According to hybrid DFT (HSE06), AlGaTe$_{3}$ (Pmm2, #25) (2 + 2 superlattice) has a median energy of optical transitions of 5.367 eV.
According to r²SCAN+D3(BJ), a freestanding sheet of Ni$_{3}$GeTe$_{2}$ (two layers, parallel, Te over Ge) has a calculated band gap of 0.0 eV.
According to LAK, Ti$_{2}$TaVN$_{2}$ (P4mm, #99) has a calculated band gap of 0.0 eV.
At the hybrid DFT (HSE06) level, CaMgGeSiN$_{4}$ (P1, #1) (2 + 2 superlattice) shows a conduction-band effective mass of 0.32 m_e.
According to vdW-DF2, TiGaRuIr (R-3m, #166) (4 + 4 superlattice) has a DOS within ~0.4 eV of E$_{F}$ of 0.413 states/eV per atom.
According to LAK, In$_{2}$GaAlSb$_{2}$As$_{2}$ (Cm, #8) (2 + 2 superlattice) has a reciprocal of the direction-averaged inverse hole effective mass of 0.124 m_e.
At the hybrid DFT (HSE06) level, AgPN$_{2}$ (I-42d, #122) shows a crystal density of 6.328 g cm⁻³, a ⟨d$_{NN}$⟩ of 1.826 angstrom, a unit-cell parameter a of 4.853 angstrom, a c-axis lattice parameter of 7.436 angstrom and a mean interatomic distance between silver and its 4 nearest neighbouring atoms of 2.395 angstrom.
At the DFT (r2SCAN) level, LaAg$_{2}$AlPb (I4mm, #107) (3 + 3 superlattice) shows a crystal density of 8.197 g cm⁻³, a ⟨d$_{NN}$⟩ of 2.847 angstrom, a unit-cell parameter a of 4.559 angstrom, a c-axis lattice parameter of 34.43 angstrom, a mean interatomic distance between aluminum and its 5 nearest neighbouring atoms of 2.617 angstrom and a mean interatomic distance between lead and its 5 nearest neighbouring atoms of 2.854 angstrom.
At the hybrid DFT (HSE06) level, KCuC$_{2}$ (P4/mmm, #123) shows a V/N of 23 Å3/atom. In the lab, KCuC2 (P42/mmc) shows a volume of 22.92 Å³/atom (diffraction).
According to DFT-PBEsol, Hf$_{2}$Fe$_{7}$ (C2/m, #12) has a mean interatomic distance between hafnium and its 16 nearest neighbouring atoms of 2.865 angstrom.
At the DFT-PBEsol level, AsPTe$_{2}$S$_{4}$ (P1, #1) (1 + 1 superlattice) shows a formation energy from the elements of 0.0 eV/atom.
According to v2-sregTM, Sc$_{4}$Ru$_{2}$LiCu (P4/mmm, #123) (1 + 1 superlattice) has a DOS within ~0.4 eV of E$_{F}$ of 0.596 states/eV per atom.